First-principles data

crystal; space group; system; method; remark; result; expt.
wurtzite AlN; P63mc; +1% biaxial strain in the (0001) plane; RPBE+D3(BJ); -; electron effective mass 0.43 m_e; -
antifluorite Li2Se; -; -; PW91; -; electron effective mass 0.38 m_e; -
antifluorite Rb2S; Fm-3m, no. 225; +2.4% (110) biaxial strain, out-of-plane dimension fixed; HSE; -; calculated band gap 2.88 eV; -
Hf3N4V; Pm-3m, no. 221; -; DFT-LDA; not the ground state; calculated band gap 0.00 eV; -
BIn3Sb4; P-43m, no. 215; -; GGA-PBEsol; -; "density of states within about 0.2 eV of the Fermi level 0.088 states/eV per atom; shear modulus (Hill average) 23.85 GPa; Young's modulus (Hill average) 62.00 GPa; elastic constant C11 73.34 GPa; elastic constant C12 40.69 GPa; elastic constant C44 30.76 GPa"; -
bcc K; -; -; DFT-LDA; -; "density of states within about 0.2 eV of the Fermi level 0.741 states/eV per atom; mean Fermi velocity 8.289 10⁵ m/s; Drude plasma energy (mean over directions) 4.236 eV; resistivity times mean free path, ρλ (mean over directions) 21.72 10⁻¹⁶ Ω m²"; plasma energy 3.94 eV (from optical plasma edge, core polarisation neglected)
Al6Ru; R-3, no. 148; -; PET-MAD-S 1.6 (machine-learned potential); -; "shear modulus (Hill average) 81.72 GPa; Young's modulus (Hill average) 199.6 GPa; elastic constant C11 220.3 GPa; elastic constant C12 62.72 GPa; elastic constant C13 75.68 GPa; elastic constant C33 204.9 GPa"; -
NTi; Fm-3m, no. 225; in the TiC lattice; DFT-LDA; -; "density of states within about 0.2 eV of the Fermi level 0.434 states/eV per atom; mean Fermi velocity 6.881 10⁵ m/s; Drude plasma energy (mean over directions) 7.580 eV; resistivity times mean free path, ρλ (mean over directions) 6.106 10⁻¹⁶ Ω m²"; unstrained NTi (Fm-3m): plasma energy 7 eV
β1-AlCu3; -; -; PET-OMat-S (machine-learned potential); -; lowest optical phonon at the zone centre (negative if imaginary) 155.0 cm⁻¹; -
ScIrSi3; I4mm; -; GGA-PBEsol; -; volume 16.0 Å³/atom; -
antiperovskite La3InN; Pm-3m; -; r²SCAN; -; calculated band gap 0.00 eV; -
CN2NbTi2; I4/mmm, no. 139; in the Ti2VCN2 lattice; r²SCAN; -; resistivity times mean free path, ρλ (along c) 22.23 10⁻¹⁶ Ω m²; -
wurtzite CSi; -; (0001)-plane biaxial strain: +3%; SevenNet-l3i5 (machine-learned potential); -; "energy relative to the unstrained cell 28.50 meV/atom; mean in-plane stress, positive in tension 13.99 GPa"; -
hcp Cd; P6_3/mmc, no. 194; -; PET-OMAD-S (machine-learned potential); -; volume 21.0 Å³/atom; volume 21.59 Å³/atom (diffraction)
AlB2-type B2Sc; -; -; GGA-PBEsol; -; resistivity at 300 K 7.8 μΩ cm; resistivity 55 μΩ cm (293 K, approximate, read from a figure)
AuGeSc; P6_3mc, no. 186; (0001)-plane biaxial strain: +0.5%; GGA-PBEsol; -; "lattice constant a 4.332 Å; lattice constant c 6.760 Å; density 9.509 g/cm³; mean distance to the nearest neighbour 2.669 Å; shortest distance from Sc to its first shell of neighbours 2.833 Å; longest distance from Sc to its first shell of neighbours 3.380 Å"; unstrained AuGeSc (P63mc): a = 4.308 Å (Guinier powder X-ray diffraction)